DFT results

LiAgO in I4/mmm, tetragonal
functional: PBE+D3
lowest zone-center optical phonon frequency (negative if imaginary): 54.12 1/cm

Ba2BiTaO6 in Fm-3m, cubic, using the Pb2BiTaO6 cell parameters
functional: LDA
mean nearest-neighbor separation: 2.185 Å
mean bond length between the Ba site and its 12 nearest neighbours: 2.979 Å

Bi2Te2S in R-3m, rhombohedral, biaxially strained by +1.2% in the (0001) plane
functional: PET-OMAD-S+D3(BJ) (machine-learned potential)
ΔE vs. the undeformed cell: 1.657 meV atom⁻¹
average of the two in-plane principal stresses (tension taken as positive): 0.737 GPa

diamond (C)
functional: SCC-DFTB (tight binding)
average volume per atom: 5.6 Å^3/atom
expt.: volume = 5.67 Å³/atom (diffraction)

ScBiFe2O6 in R3, rhombohedral, at a pressure of 3 GPa
functional: PET-OMat-S (machine-learned potential)
average volume per atom: 11.8 Å^3/atom

GaAlS3 in R-3, rhombohedral
functional: PBEsol
calculated band gap Eg: 1.62 eV

MoSSe in P3m1, trigonal, +1.5% equibiaxial strain in (0001), other strain components zero
functional: GFN1-xTB (tight binding)
remark: doubtful: it relaxed to a cell whose proportions differ from the given one's by over 8%
me*: 0.80 m0

Si4GeSn3 in P2, monoclinic, shear strain of +1.5% between the [001] and [010] directions
functional: PBEsol
electronic density of states near the Fermi level (within about 0.2 eV): 0.042 states/eV per atom
ΔE vs. the undeformed cell: 0.816 meV atom⁻¹
stress in shear: 0.692 GPa

Cd2SSe in R-3m
functional: LDA
average volume per atom: 20.7 Å^3/atom

TiSiS4 in P-4m2, tetragonal
functional: r²SCAN+rVV10
incompressibility: 31 GPa

Hf3Zr5N8 in P3m1
functional: MACE-MPA-0 (machine-learned potential)
average volume per atom: 12.0 Å^3/atom

LuYAl2O6 in P4/mmm, tetragonal
functional: PBEsol
density: 7.022 g/cc
mean nearest-neighbor separation: 1.976 Å
a: 3.658 Å
cell parameter along the c axis: 7.314 Å
mean bond length between the Lu site and its 12 nearest neighbours: 2.576 Å

CoNiGeSi in Pm
functional: SevenNet-0 (machine-learned potential)
average volume per atom: 12.7 Å^3/atom

Ba2HfVO6 in P4/mmm, tetragonal
functional: HSEsol
magnetic moment: 0.10 μB per atom

Ga2Al2PAs3 in Cm, monoclinic, +1% [100] uniaxial strain
functional: PBEsol
calculated direct gap Eg,dir: 0.978 eV

GeSi3O8 in C2, monoclinic, biaxially strained by -0.75% in the (001) plane
functional: PBEsol
average volume per atom: 14.5 Å^3/atom

TiMoSi4 in F222, +3% uniaxial strain along [001]
functional: PBE
average volume per atom: 14.0 Å^3/atom

In2TeS in Ima2, orthorhombic, at a pressure of 3 GPa
functional: r2SCAN
average volume per atom: 27.0 Å^3/atom

Si3C2Ge in P3m1, trigonal
functional: PBE
a: 3.225 Å
cell parameter along the c axis: 8.772 Å
density: 3.803 g/cc
mean nearest-neighbor separation: 1.983 Å

SnGeSi6 in R3m, at 2 GPa
functional: PBE
remark: without LO-TO splitting
maximum zone-center phonon frequency (no LO-TO splitting): 477 1/cm

SrTiO3 in Pm-3m, at 20 GPa
functional: MACE-MPA-0 (machine-learned potential)
lowest zone-center optical phonon frequency (negative if imaginary): 152.7 1/cm

51R-SiC
functional: PBE0+D3(BJ)-ATM
calculated direct gap Eg,dir: 4.852 eV
expt.: SiC (3C, F-43m): smallest direct gap = 6.0 eV (298 K)

rhombohedral Bi2Se3 in R-3m
functional: PBE+D3(BJ)
average volume per atom: 28.2 Å^3/atom
expt.: volume = 28.38 Å³/atom (diffraction)

SnSi7C8 in P3m1, trigonal
functional: MACE-MPA-0 (machine-learned potential)
VRH shear modulus G: 140.4 GPa
isotropic Young's modulus in the Voigt–Reuss–Hill (VRH) scheme: 342.7 GPa
stiffness matrix element C11: 411.3 GPa
stiffness matrix element C12: 121.1 GPa
stiffness matrix element C13: 74.10 GPa
stiffness matrix element C33: 478.6 GPa